WMoS2Se2 (P-6m2) / r²SCAN / electron effective mass: 0.50 mₑ
Cs2CuAlCl6 (Fm-3m) / PBE / electron effective mass: 0.30 mₑ
GeZr2SiO8 (Cmm2), on the lattice of HfZr2SiO8 / PBE+U / electron effective mass: 0.57 mₑ
wurtzite ZnS / mBJ / electron effective mass: 0.27 mₑ; vs measured: electron mass = 0.28 m_e (experimental value quoted from Madelung's 1992 compilation)
MgZnGe₂O₆ (#146) / PW91 / electron effective mass: 0.29 mₑ
B₃PAsSb (#156) / PBEsol / electron effective mass: 0.32 mₑ
HgZnS₂ (#8), under biaxial strain of +0.8% in the (001) plane / GLLB-SC / electron effective mass: 0.12 mₑ
CdSnGe₂O₇ (#5), under biaxial strain of -2.4% in the (001) plane / LDA / electron effective mass: 0.25 mₑ
Sc₄GaN₅ (#12), under biaxial strain of +1% in the (100) plane / PBE / electron effective mass: 0.32 mₑ
Al₈Se₅S₃ (#6), under biaxial strain of +2.4% in the (001) plane, other dimensions fixed / optB88-vdW / electron effective mass: 0.50 mₑ
montroydite (HgO) (#62), +2.25% [001]/[100] shear strain / r2SCAN+D3(BJ) (remark: doubtful) / electron effective mass: 1.06 mₑ
Ti₂Pt₂GeSi (#160) / PW91 / electron effective mass: 0.56 mₑ
Y₂InN₃ (#164) / PBE / electron effective mass: 0.31 mₑ
Mg2CdZn3Se6 (P3m1) / PBEsol / electron effective mass: 0.12 mₑ
GaAlO3 (R3c) / GLLB-SC / electron effective mass: 0.37 mₑ
InGa₃Al₂As₆ (#156) / r²SCAN / electron effective mass: 0.09 mₑ